PET-OMat-S (machine-learned potential) predicts that Cr2NiAu (P4/mmm, No. 123) has an average volume per atom of 13 Å^3/atom.
MACE-MPA-0 (machine-learned potential) predicts that Rb2K2AgAuP2 (Pm, No. 6) (+1.5% equibiaxial strain in (010)) has an average volume per atom of 31 Å^3/atom.
r2SCAN predicts that Mo2PtCo5 (Amm2, No. 38) has an average volume per atom of 12 Å^3/atom.
In experiments on unstrained Ti3Al (P63/mmc), the volume is 16.72 Å³/atom (300 K, diffraction). r²SCAN+D3(BJ)-ATM gives α2-Ti3Al (-0.5% equibiaxial strain in (11-20)) an average volume per atom of 16 Å^3/atom.
PET-OMat-S (machine-learned potential) predicts that TiFe3Al2 (P4/mmm, No. 123) (-3.6% equibiaxial strain in (001)) has an average volume per atom of 12 Å^3/atom.
SevenNet-l3i5 (machine-learned potential) gives Ti2MoGe6 (C222, No. 21) (+0.5% equibiaxial strain in (001)) an average volume per atom of 16 Å^3/atom.
PBEsol gives WAlSe4 (C2/m, No. 12) an average volume per atom of 21 Å^3/atom.
PBEsol predicts that Ba2UPbO6 (Fm-3m, No. 225) has an average volume per atom of 18 Å^3/atom.
PET-OMat-S (machine-learned potential) gives TiV3In2Ge2 (P3m1, No. 156) an average volume per atom of 18 Å^3/atom.
When Au3In (Pmmn) is measured, the volume is 17.98 Å³/atom (diffraction). HISS gives ε-Au3In an average volume per atom of 18 Å^3/atom.
r2SCAN gives Cu2HgGeTe4 (Ama2) an average volume per atom of 29 Å^3/atom.
MACE-MPA-0 (machine-learned potential) predicts that Pb2VO4 (I4/mmm, No. 139) has an average volume per atom of 14 Å^3/atom.
MACE-MPA-0 (machine-learned potential) predicts that TaW4Cr4 (I4/mmm, No. 139) (+1% equibiaxial strain in (001)) has an average volume per atom of 15 Å^3/atom.
PBEsol gives MnPd5 (Amm2) an average volume per atom of 14 Å^3/atom.
r2SCAN gives TbPtP (F-43m) an average volume per atom of 21 Å^3/atom.
SCAN predicts that VMo2 (P-3m1, No. 164) has an average volume per atom of 15 Å^3/atom.
r2SCAN gives SrP3 (C2/m, No. 12) (at p = 3 GPa) an average volume per atom of 21 Å^3/atom.
rVV10 predicts that HfZrVTe6 (Cm, No. 8) has an average volume per atom of 30 Å^3/atom.
When C8H7BrO2 (P-1) is measured, the volume is 10.70 Å³/atom (173 K, diffraction). PET-OMAD-S+D3(BJ) (machine-learned potential) predicts that C8H7BrO2 (P-1, No. 2) has an average volume per atom of 10 Å^3/atom.
Experimentally, SnS (Fm-3m) at ambient pressure has a volume of 24.39 Å³/atom (diffraction). PET-MAD-S 1.6 (machine-learned potential) predicts that rock-salt SnS (at p = 1.5 GPa) has an average volume per atom of 24 Å^3/atom.
PBEsol predicts that CaGe4O9 (C2) (-1% biaxial strain in the (010) plane) has an average volume per atom of 12 Å^3/atom.
PET-OMat-S (machine-learned potential) predicts that Y2ScZn6Al6 (Fmmm, No. 69) (under uniaxial strain of +2.4% in the [001] direction) has an average volume per atom of 18 Å^3/atom.
PBEsol gives In5GaN3As3 (P3m1, No. 156) (at p = 5 GPa) an average volume per atom of 16 Å^3/atom.
PBEsol predicts that BaAuLiGe2 (I-4m2, No. 119) has an average volume per atom of 22 Å^3/atom.